Ni7Mg (space group Fm-3m) by DFT (r2SCAN) => calculated band-gap energy 0.00 eV
YSeS (space group Cm) by DFT (r2SCAN) => volume per atom 24.8 Å³/atom
Rb2Li2ZrS4 (space group C2, No. 5) by DFT (LDA) (remark: doubtful: it includes the strain energy of another functional's geometry) => ΔE relative to the C222 ordered structure (100% unlike pairs) 114.2 meV per atom
SrTeSe2 (space group P4mm, No. 99) by DFT-PBEsol => lowest q = 0 optical phonon frequency ν_opt (minus sign if imaginary) 43.65 1/cm
K3Ag2AuAs2 (space group P1) by DFT-PBEsol => electron effective mass 0.22 m_e
Hf4Si2GeZn (space group P-6m2) by r2SCAN+SOC => calculated band-gap energy 0.00 eV
Ca2RuAu3O6 (space group C2/m, No. 12) by MACE-MPA-0 (machine-learned potential) => enthalpy of formation -1.42 eV per atom
cubic LaGaO3 by DFT-PBEsol => 50th-percentile optical transition energy 7.873 eV
MnAl (space group Pm-3m), +1.5% uniaxial strain along [111] by DFT (r2SCAN) => DOS within ~0.2 eV of EF 0.509 states/eV per atom, avg. Fermi velocity vF 5.657 10⁵ m/s, spin polarisation in the vicinity of the Fermi level -37.05 %, highest spin moment of any atom 3.205 μB; vs measured: unstrained MnAl (τ, P4/mmm): ordered moment 1.94 μB (for Mn)
Ba2InBiP (space group P2_1/m, No. 11), at 0.5 GPa by hybrid DFT (HSE06) => calculated band-gap energy 0.00 eV
Ga5N2PSb2 (space group R3m, No. 160), at 10 GPa by DFT (r2SCAN) => calculated density 6.522 g/cm³, mean nearest-neighbor separation 2.194 angstrom, distance from phosphorus to the closest atom in its first coordination shell 2.299 angstrom, longest P–X distance (X = first-shell neighbor) 2.458 angstrom, relative change in volume ΔV/V0 -15.50 %
Tl2CdSiS4 (space group I-42m, No. 121) by DFT (r2SCAN) => enthalpy of formation -0.71 eV per atom
Ta6AlGaP (space group P-6, No. 174) by DFT-PBEsol => volume per atom 16.3 Å³/atom
TiMnCrO6 (space group P312, No. 149), +1.2% shear strain between [0001] and [1-100] by hybrid DFT (HSE06) (remark: not the ground state) => calculated band-gap energy 1.73 eV
L12 FePd3 (space group Pm-3m), -2.4% uniaxial strain along [110], other dimensions held by DFT (r2SCAN) => DOS within ~0.2 eV of EF 0.540 states/eV per atom, avg. Fermi velocity vF 3.788 10⁵ m/s, spin polarisation in the vicinity of the Fermi level -49.35 %, highest spin moment of any atom 3.556 μB, strain energy 8.580 meV per atom, uniaxial stress (tension positive) -8.363 GPa; vs measured: unstrained FePd3 (ordered AuCu3 type, Pm-3m): ordered moment 2.73 μB (for Fe)
In2Ga3N5 (space group R3m, No. 160), -0.5% uniaxial strain along [11-20] by DFT-PBEsol => strain energy 0.229 meV per atom, uniaxial stress (tension positive) -1.031 GPa